Simulation summary

PBEsol+DMFT predicts that molybdenum diarsenide (MoAs₂) (space group C2/m, #12) (initially C2/m) has a largest lasting moment of a d shell in the paramagnet of 0.096 μB, a largest instantaneous moment of a d shell of 1.747 μB and a mass enhancement of the quasiparticles of 1.080.
r²SCAN gives Ba3CaO4 (space group Cmmm) (on the lattice of Sr3CaO4) a mean distance to the nearest neighbour of 2.459 Å and a mean distance from the Ba site to its 6 nearest neighbours of 2.585 Å.
HSE06+D3(BJ) gives ZrMoS₄ (space group Pm, #6) ((001) biaxial strain, ε = +3%) (remark: without LO-TO splitting) a highest zone-center phonon frequency of 408 cm⁻¹.
optPBE-vdW predicts that RbSrBiBr₆ (space group P312, #149) has a formation energy of -1.7 eV per atom.
MACE-MPA-0 (machine-learned potential) gives LiHg₂TlSe₂O₂ (space group C2, #5) a volume of 22 Å³ per atom.
In experiments on unstrained MoO3 (P21/c), the volume is 13.34 Å³/atom (diffraction). CHGNet 0.3.0 (machine-learned potential) gives beta′-MoO3 (space group P21/c) (+1% biaxial strain in the (001) plane) a volume of 15 Å³ per atom.
TASK gives Mg₂CdZnSe₄ (space group I-42m, #121) (in the unit cell of Mg₂CdZnS₄) a calculated smallest direct gap of 3.787 eV.
B3LYP+SOC gives FrPbF3 (space group R3c) a calculated band gap of 4.2 eV.
PET-OMAD-S (machine-learned potential) gives Hf₃ZrIn₂ (space group P-3m1, #164) a shear modulus (Hill average) of 49.24 GPa, a Young's modulus (Hill average) of 127.8 GPa, a highest zone-centre vibration of the computed cell of 173.8 cm⁻¹, an energy of mixing from Zr2In and Hf2In in the P63/mmc structure of 0.936 meV/atom, a Poisson's ratio (Hill average) of 0.298 and a longitudinal speed of sound in a polycrystal of 3.910 km/s.
HSE06 gives Cu₂CdTiS₄ (space group I-42m, #121) (uniaxial [100] strain of -1.5%, laterally clamped) a calculated band gap of 1.8 eV.
SevenNet-l3i5 (machine-learned potential) gives PbHgSeTe (space group Cm) a volume of 34 Å³ per atom.
PET-OMat-S (machine-learned potential) gives Sr2AuZn (space group R3m) a volume of 35 Å³ per atom.